First-principles data

hexagonal Zr₆CoCd₂ (space group P6̄2m) was studied in PBE, where its volume equals 21.3 Å³ per atom.
Within r2SCAN, rhombohedral BiSbAs₂ (space group R3m) is found to have a volume of 27.7 Å³ per atom.
monoclinic ZrBrCl (space group C2/m) was studied in r²SCAN+rVV10, where its volume equals 24.1 Å³ per atom.
Within r²SCAN+rVV10, monoclinic SiBO₃F (space group P2₁) is found to have a volume of 10.4 Å³ per atom.
tetragonal Tl₂ZnSiSe₄ (space group I4̄) was studied in r²SCAN+rVV10, where its volume equals 26.9 Å³ per atom.
Experiment gives AlSbI6 (C2/m) a volume of 43.04 Å³/atom (diffraction). triclinic AlSbI₆ (space group P1̄) was studied in PBE, where its volume equals 50.1 Å³ per atom.
Within r²SCAN+rVV10, SnSiTe3 (space group P-31m) is found to have a volume of 31.5 Å³ per atom.
trigonal Rb₂SnAs₂S₆ (space group P3̄) was studied in HSEsol, where its volume equals 26.3 Å³ per atom.
Within r2SCAN, inverse spinel NiFe2O4 (space group Imma) is found to have a volume of 10.2 Å³ per atom.
cubic PBrCl₄ (space group P4̄3m) was studied in rev-vdW-DF2, where its volume equals 32.1 Å³ per atom.
TbCuSn (space group P63mc) was studied in r2SCAN, where its volume equals 21.5 Å³ per atom.
Within PBE, orthorhombic TaPdSi (space group Pnma) is found to have a volume of 15.2 Å³ per atom.
Within PBE, monoclinic MgTiN₂ (space group P2/c) is found to have a volume of 10.0 Å³ per atom.
Within optB86b-vdW, trigonal CdSb₄Te₇ (space group P3̄m1) is found to have a volume of 31.8 Å³ per atom.
In experiments on Ag2O (Pn-3m), the volume is 17.98 Å³/atom (diffraction). Within PBE, monoclinic Ag₂O (silver(I) oxide) (space group C2/m) (non-spin-polarized) is found to have a volume of 15.1 Å³ per atom.
Within r²SCAN+U, CaNi(TeO3)2 (space group P-1) is found to have a volume of 15.8 Å³ per atom.
tetragonal Sr₂TaMoO₆ (space group I4/m) was studied in r2SCAN, where its volume equals 13.0 Å³ per atom.
tetragonal Na₂MnSnS₄ (space group I4̄) was studied in r2SCAN, where its volume equals 25.4 Å³ per atom.
triclinic CrWO₄F₂ (space group P1) was studied in r²SCAN+U, where its volume equals 12.3 Å³ per atom.
Within r²SCAN+rVV10, SnAsPS (space group Pmn21) is found to have a volume of 23.0 Å³ per atom.
Within r²SCANh, tetragonal KRuO₂F (space group I4₁/a) is found to have a volume of 14.2 Å³ per atom.
orthorhombic NaAu₃Ga (space group Pmn2₁) (non-spin-polarized) was studied in r2SCAN, where its volume equals 21.1 Å³ per atom.
KFeTe2 (space group C2/m) was studied in r2SCAN, where its volume equals 35.1 Å³ per atom.
Within r2SCAN, trigonal Na₂La₂Fe₂Cl₃ (space group P3̄m1) is found to have a volume of 23.5 Å³ per atom.